DFT results

Measurements on BaNiF4 (Cmc21) find a volume of 14.59 Å³/atom (296 K, diffraction). When barium nickel fluoride (space group Cmc2₁, orthorhombic) is calculated with r2SCAN+D4, the volume per atom is 14.3 A^3/atom.

Measurements on Cd4As2Br3 (Pa-3) find a volume of 27.95 Å³/atom (150 K, diffraction). When Cd₄As₂Br₃ (space group Pa3̄, cubic) is calculated with HSE06, the volume per atom is 29.6 A^3/atom.

As measured, LiCoO2 (R-3m) has a volume of 8.06 Å³/atom (diffraction). We ran AM05 on O3-lithium cobalt oxide and found that its volume per atom is 7.9 A^3/atom.

As measured, V3Ir (Pm-3n) has a volume of 13.70 Å³/atom (diffraction). When A15 V₃Ir is calculated with optB88-vdW, the volume per atom is 13.6 A^3/atom.

In experiments on LaMg (Pm-3m), the volume is 31.29 Å³/atom (diffraction). We ran RPBE on B2 LaMg (space group Pm3̄m, cubic) and found that its volume per atom is 32.4 A^3/atom.

In experiments on PdSe2 (Pbca), the volume is 21.20 Å³/atom (diffraction). When orthorhombic PdSe2 (space group Pbca) is calculated with SCAN, the volume per atom is 22.9 A^3/atom.

When CrB-type scandium monosilicide (space group Cmcm, orthorhombic) is calculated with LDA, the volume per atom is 17.2 A^3/atom.

In experiments on PbAlO(BO3) (Pnma), the volume is 11.33 Å³/atom (diffraction). We ran r2SCAN+rVV10 on PbAlO(BO₃) (space group Pnma, orthorhombic) and found that its volume per atom is 11.4 A^3/atom.